First-principles data

rVV10 gives V2W2O11 [R-3m] a Hill-averaged shear modulus G_H of 25.86 GPa, a VRH Young's modulus of 68.41 GPa, a stiffness matrix element C11 of 162.8 GPa, a stiffness matrix element C12 of 84.61 GPa and a stiffness matrix element C13 of 35.34 GPa. MACE-MPA-0 (machine-learned potential) gives CaPdRuSi2 [I-4m2] a Hill-averaged shear modulus G_H of 49.54 GPa, a VRH Young's modulus of 128.9 GPa, a stiffness matrix element C11 of 171.6 GPa, a stiffness matrix element C12 of 74.80 GPa, a stiffness matrix element C13 of 80.62 GPa and a stiffness matrix element C33 of 159.1 GPa. DFT-PBEsol gives In3Al2P3N2 [R3m] a Hill-averaged shear modulus G_H of 27.21 GPa, a VRH Young's modulus of 74.07 GPa, a stiffness matrix element C11 of 115.7 GPa, a stiffness matrix element C12 of 76.71 GPa, a stiffness matrix element C13 of 59.17 GPa and a stiffness matrix element C33 of 188.2 GPa. PET-MAD-S 1.6 (machine-learned potential) gives MgAgInSn [P3m1] a Hill-averaged shear modulus G_H of 18.27 GPa, a VRH Young's modulus of 48.61 GPa, a stiffness matrix element C11 of 65.33 GPa, a stiffness matrix element C12 of 41.82 GPa, a stiffness matrix element C13 of 24.81 GPa and a stiffness matrix element C33 of 121.0 GPa. PET-OMAD-S+D3(BJ) (machine-learned potential) predicts that BaSrMgAs2 [Cmc21] has a Hill-averaged shear modulus G_H of 25.48 GPa, a VRH Young's modulus of 63.28 GPa, a VRH Poisson's ratio of 0.242, a longitudinal sound speed in the polycrystalline material of 3.991 km/s, a polycrystalline transverse sound velocity of 2.329 km/s and a Debye temperature derived from elastic moduli of 252.6 K. MACE-MPA-0 (machine-learned potential) predicts that LuScTe [P4/nmm] has a Hill-averaged shear modulus G_H of 20.82 GPa, a VRH Young's modulus of 57.25 GPa, a stiffness matrix element C11 of 84.14 GPa, a stiffness matrix element C12 of 80.39 GPa, a stiffness matrix element C13 of 56.16 GPa and a stiffness matrix element C33 of 137.2 GPa. PET-OMAD-S (machine-learned potential) gives PbSi5C6 [Pmm2] a Hill-averaged shear modulus G_H of 138.5 GPa, a VRH Young's modulus of 335.1 GPa, a VRH Poisson's ratio of 0.209, a longitudinal sound speed in the polycrystalline material of 8.599 km/s, a polycrystalline transverse sound velocity of 5.213 km/s and a Debye temperature derived from elastic moduli of 762.3 K. PET-MAD-S 1.6 (machine-learned potential) gives ScGa3Al4N8 [P3m1] a Hill-averaged shear modulus G_H of 94.97 GPa, a VRH Young's modulus of 244.1 GPa, a stiffness matrix element C11 of 347.8 GPa, a stiffness matrix element C12 of 123.0 GPa, a stiffness matrix element C13 of 100.6 GPa and a stiffness matrix element C33 of 360.7 GPa. GAM gives ordered RbCd0.5Zn0.5F3 [Fm-3m] a Hill-averaged shear modulus G_H of 28.09 GPa, a VRH Young's modulus of 73.19 GPa, a stiffness matrix element C11 of 105.5 GPa, a stiffness matrix element C12 of 39.97 GPa, a stiffness matrix element C44 of 25.36 GPa and a VRH Poisson's ratio of 0.303. DFT-PBEsol gives Ga2O3 [Pnnm] a Hill-averaged shear modulus G_H of 23.84 GPa, a VRH Young's modulus of 51.00 GPa, a VRH Poisson's ratio of 0.070, a longitudinal sound speed in the polycrystalline material of 3.474 km/s and a polycrystalline transverse sound velocity of 2.362 km/s. Experiment gives Ga2O3 (C2/m) a shear modulus of 79.9 GPa (single crystal, resonant ultrasound spectroscopy). Experiment gives Ga2O3 (β, C2/m) a Young's modulus of 228 GPa (Voigt average from measured single-crystal stiffnesses) and a Poisson's ratio of 0.295 (single crystal). PET-OMat-S+D3(BJ) (machine-learned potential) gives SrGeN2 [I-42d] a Hill-averaged shear modulus G_H of 57.31 GPa, a VRH Young's modulus of 147.5 GPa, a stiffness matrix element C11 of 270.5 GPa, a stiffness matrix element C12 of 64.74 GPa, a stiffness matrix element C13 of 80.18 GPa and a stiffness matrix element C33 of 118.9 GPa. MACE-MPA-0 (machine-learned potential) predicts that K2CaCd2Te4 [C2/m] has a Hill-averaged shear modulus G_H of 8.37 GPa, a VRH Young's modulus of 21.56 GPa, a VRH Poisson's ratio of 0.288, a longitudinal sound speed in the polycrystalline material of 2.552 km/s, a polycrystalline transverse sound velocity of 1.392 km/s and a Debye temperature derived from elastic moduli of 139.4 K. SevenNet-0 (machine-learned potential) predicts that CoAlSi [P2_1/m] has a Hill-averaged shear modulus G_H of 35.62 GPa, a VRH Young's modulus of 96.74 GPa, a VRH Poisson's ratio of 0.358, a longitudinal sound speed in the polycrystalline material of 5.896 km/s, a polycrystalline transverse sound velocity of 2.773 km/s and a Debye temperature derived from elastic moduli of 389.1 K. PET-MAD-S 1.6 (machine-learned potential) gives ScTaMo4 [F-43m] a Hill-averaged shear modulus G_H of 67.03 GPa, a VRH Young's modulus of 176.2 GPa, a stiffness matrix element C11 of 251.4 GPa, a stiffness matrix element C12 of 111.7 GPa, a stiffness matrix element C44 of 65.21 GPa and a VRH Poisson's ratio of 0.314. MACE-MPA-0 (machine-learned potential) predicts that TaMoCN [Imm2] has a Hill-averaged shear modulus G_H of 139.9 GPa, a VRH Young's modulus of 372.6 GPa, a VRH Poisson's ratio of 0.332, a longitudinal sound speed in the polycrystalline material of 6.854 km/s, a polycrystalline transverse sound velocity of 3.440 km/s and a Debye temperature derived from elastic moduli of 522.3 K. MACE-MPA-0 (machine-learned potential) predicts that La3Si2N3O4 [I-4m2] has a Hill-averaged shear modulus G_H of 100.3 GPa, a VRH Young's modulus of 252.8 GPa, a stiffness matrix element C11 of 271.2 GPa, a stiffness matrix element C12 of 153.8 GPa, a stiffness matrix element C13 of 125.0 GPa and a stiffness matrix element C33 of 241.7 GPa. PET-OMAD-S (machine-learned potential) gives ordered In0.25Al0.75P0.75Sb0.25 [R3m] a Hill-averaged shear modulus G_H of 31.57 GPa, a VRH Young's modulus of 82.03 GPa, a stiffness matrix element C11 of 113.8 GPa, a stiffness matrix element C12 of 47.54 GPa, a stiffness matrix element C13 of 39.92 GPa and a stiffness matrix element C33 of 130.4 GPa. SevenNet-0 (machine-learned potential) gives MgTeO4 [I-4] a Hill-averaged shear modulus G_H of 7.09 GPa, a VRH Young's modulus of 16.95 GPa, a stiffness matrix element C11 of 25.43 GPa, a stiffness matrix element C12 of -2.98 GPa, a stiffness matrix element C13 of 6.08 GPa and a stiffness matrix element C33 of 14.48 GPa. PET-OMAD-S (machine-learned potential) predicts that TaVNbRu [Imma] has a Hill-averaged shear modulus G_H of 79.72 GPa, a VRH Young's modulus of 212.0 GPa, a highest Γ-point phonon frequency of the simulation cell of 271.4 cm^-1, a mixing energy relative to Ta2NbRu and V2NbRu in the P4/mmm structure of 45.14 meV/atom, a VRH Poisson's ratio of 0.330 and a longitudinal sound speed in the polycrystalline material of 5.210 km/s. PET-OMAD-S (machine-learned potential) gives ordered AgInSe0.5Te1.5 [C2] a Hill-averaged shear modulus G_H of 13.81 GPa, a VRH Young's modulus of 37.44 GPa, a VRH Poisson's ratio of 0.355, a longitudinal sound speed in the polycrystalline material of 3.214 km/s, a polycrystalline transverse sound velocity of 1.522 km/s and a Debye temperature derived from elastic moduli of 161.3 K. DFT-PBEsol predicts that In6N4PAs [P3m1] has a Hill-averaged shear modulus G_H of 36.88 GPa, a VRH Young's modulus of 98.02 GPa, a stiffness matrix element C11 of 148.2 GPa, a stiffness matrix element C12 of 67.31 GPa, a stiffness matrix element C13 of 64.74 GPa and a stiffness matrix element C33 of 169.9 GPa. HSE12 gives Cs5RbCl2Br4 [C2/m] a Hill-averaged shear modulus G_H of 5.87 GPa, a VRH Young's modulus of 15.12 GPa, a highest Γ-point phonon frequency of the simulation cell of 113.5 cm^-1, a mixing energy relative to Cs3ClBr2 and Rb3ClBr2 in the Immm structure of 2.964 meV/atom, a VRH Poisson's ratio of 0.287 and a longitudinal sound speed in the polycrystalline material of 2.403 km/s. MACE-MPA-0 (machine-learned potential) gives ordered In0.2Al0.8P [Imm2] a Hill-averaged shear modulus G_H of 41.98 GPa, a VRH Young's modulus of 109.2 GPa, a VRH Poisson's ratio of 0.301, a Vickers hardness (empirical model) of 6.340 GPa, a longitudinal sound speed in the polycrystalline material of 7.155 km/s and a polycrystalline transverse sound velocity of 3.819 km/s. HSEsol gives NiGeO3 [R-3] a Hill-averaged shear modulus G_H of 113.1 GPa, a VRH Young's modulus of 292.0 GPa, a stiffness matrix element C11 of 425.3 GPa, a stiffness matrix element C12 of 178.6 GPa, a stiffness matrix element C13 of 138.5 GPa and a stiffness matrix element C33 of 350.1 GPa. DFT-PBEsol gives LuScAl2O6 [R3] a Hill-averaged shear modulus G_H of 100.8 GPa, a VRH Young's modulus of 253.8 GPa, a stiffness matrix element C11 of 376.7 GPa, a stiffness matrix element C12 of 170.3 GPa, a stiffness matrix element C13 of 87.63 GPa and a stiffness matrix element C33 of 219.9 GPa. DFT-PBEsol predicts that chalcopyrite CdSiAs2 [I-42d] has a Hill-averaged shear modulus G_H of 32.27 GPa, a VRH Young's modulus of 83.49 GPa, a stiffness matrix element C11 of 100.7 GPa, a stiffness matrix element C12 of 50.96 GPa, a stiffness matrix element C13 of 54.45 GPa and a stiffness matrix element C33 of 87.06 GPa. hybrid DFT (HSE06) predicts that Ba2Hg3Ga [Pmm2] has a Hill-averaged shear modulus G_H of 14.27 GPa, a VRH Young's modulus of 36.91 GPa, a VRH Poisson's ratio of 0.293, a longitudinal sound speed in the polycrystalline material of 2.421 km/s, a polycrystalline transverse sound velocity of 1.310 km/s and a Debye temperature derived from elastic moduli of 137.9 K. SevenNet-l3i5 (machine-learned potential) predicts that LaAu2AgAl2 [P-3m1] has a Hill-averaged shear modulus G_H of 20.00 GPa, a VRH Young's modulus of 55.27 GPa, a stiffness matrix element C11 of 117.6 GPa, a stiffness matrix element C12 of 74.87 GPa, a stiffness matrix element C13 of 60.72 GPa and a stiffness matrix element C33 of 88.27 GPa. SevenNet-0 (machine-learned potential) gives La2Ni8PtSi [Immm] a Hill-averaged shear modulus G_H of 42.12 GPa, a VRH Young's modulus of 114.3 GPa, a VRH Poisson's ratio of 0.357, a longitudinal sound speed in the polycrystalline material of 4.568 km/s, a polycrystalline transverse sound velocity of 2.153 km/s and a Debye temperature derived from elastic moduli of 293.9 K. PET-OMat-S (machine-learned potential) predicts that HfMo2C2N [P3m1] (remark: doubtful: the cell is unstable against strain in DFT) has a Hill-averaged shear modulus G_H of 56.80 GPa, a VRH Young's modulus of 157.4 GPa, a stiffness matrix element C11 of 355.1 GPa, a stiffness matrix element C12 of 231.2 GPa, a stiffness matrix element C13 of 143.5 GPa and a stiffness matrix element C33 of 330.3 GPa. PET-MAD-S 1.6 (machine-learned potential) gives AlVO4 [F-43m] a Hill-averaged shear modulus G_H of 22.99 GPa, a VRH Young's modulus of 63.90 GPa, a stiffness matrix element C11 of 115.3 GPa, a stiffness matrix element C12 of 87.29 GPa, a stiffness matrix element C44 of 32.03 GPa and a VRH Poisson's ratio of 0.390. PET-OMat-S (machine-learned potential) predicts that ordered Hg0.25Zn0.75S0.625Se0.375 [P3m1] has a Hill-averaged shear modulus G_H of 25.20 GPa, a VRH Young's modulus of 66.02 GPa, a stiffness matrix element C11 of 89.11 GPa, a stiffness matrix element C12 of 42.32 GPa, a stiffness matrix element C13 of 36.12 GPa and a stiffness matrix element C33 of 115.1 GPa.